Computed values

compound & symmetry & method & elastic modulus C12 [GPa] & elastic modulus C44 [GPa] & largest single-site spin moment (m_max) [μ_B] & Poisson's ratio (Voigt–Reuss–Hill average) & polycrystalline P-wave velocity [km/s] & speed of sound (shear waves, polycrystal) [km/s] & observed \\
\hline
Ni & Fm-3m & GGA-PBE & 160.9 & 132.7 & 0.714 & 0.293 & 6.069 & 3.284 & C12 154.9 GPa (single crystal, 300 K), C44 124.7 GPa (single crystal, 293 K, adiabatic), ordered moment 0.62 μB (for Ni, neutron scattering), Poisson's ratio 0.31 (293 K), longitudinal speed of sound 5.6 km/s (isotropic), transverse speed of sound 2.96 km/s (polycrystal, 293 K) \\
Co & Fm-3m & RPBE & 150.0 & 131.2 & 1.763 & 0.287 & 5.980 & 3.271 & C12 160 GPa (298 K), C44 92 GPa (298 K), Poisson's ratio 0.337 (β (fcc), 298 K); Co (P63/mmc): longitudinal speed of sound 5.73 km/s (polycrystal), transverse speed of sound 3000 m/s, or 3 km/s; Co (cubic close-packed (fcc), nanocrystalline, Fm-3m): ordered moment 1.8 μB (film, 21.6 nm, for Co, 300 K, SQUID magnetometry) \\
fcc Fe & - & PBE+rVV10L & 151.1 & 192.3 & 1.000 & 0.223 & 6.818 & 4.069 & C12 122 GPa (γ (fcc), single crystal, 1428 K, adiabatic, approximate), C44 77 GPa (γ (fcc), single crystal, 1428 K, adiabatic, approximate), ordered moment 0.7 μB (γ, for Fe, neutron diffraction); Fe (Im-3m): Poisson's ratio 0.29 (polycrystal, 295 K), longitudinal speed of sound 5.85 km/s (polycrystal, 293 K); Fe (bcc, Im-3m): transverse speed of sound 3.236 km/s (polycrystal) \\